Pd₈ZnAl₂ in No. 71 / r2SCAN / V/N: 14.8 Å³ per atom
Ti₂InC in No. 160 / r2SCAN / average imaginary part of the interband relative permittivity (800–2500 nm): 30
Nd3DyS6 in R-3 / r2SCAN+rVV10 / formation energy from the elements: -2.36 eV atom⁻¹
La₁₂Sn₅S₂₈ in No. 1 / r2SCAN+rVV10 / number of electrons in occupied 5d states per La atom: 1.7 / number of electrons in occupied 4f states per La atom: 0.2 / band center ε_4f − E_VBM of occupied La states: -1.32 eV / number of electrons in occupied 5s states per Sn atom: 1.1 / band center ε_5s − E_VBM of occupied Sn states: -8.18 eV / number of electrons in occupied 5p states per Sn atom: 2.0
NaTi3Bi5 in P6/mmm / r2SCAN+rVV10 / intraband plasma frequency: 3.75 eV / Fermi velocity vF (rms): 5.99 ×10⁵ m/s / ρλ: 22.0 ×10⁻¹⁶ Ω m² / min. plasma freq.: 1.46 eV / Drude plasma energy (maximum over directions): 4.48 eV / ρ0λ along the best axis: 15.6 ×10⁻¹⁶ Ω m²
SrHfF₆ in No. 225 / r2SCAN / V/N: 21.6 Å³ per atom [experimental value: SrHfF6 (P21/c): volume 15.94 Å³/atom (293 K, diffraction)]
FrNp₂O₆ in No. 2 / r2SCAN+U / convex hull distance ΔE_hull: 0.0 meV/atom / crystal density: 7.45 g/cm^3
Hf₄C₃N in No. 166 / r2SCAN / density of states at the Fermi level: 0.14 per eV per atom